crystal, symmetry, theory, atomic volume [Å³ per atom], measured
T2-MgAl2C2, P-3m1, r2SCAN+rVV10, 11, "volume 11.49 Å³/atom (298 K, diffraction)"
rhombohedral NaAsF6, R-3, DFT-r2SCAN, 14, -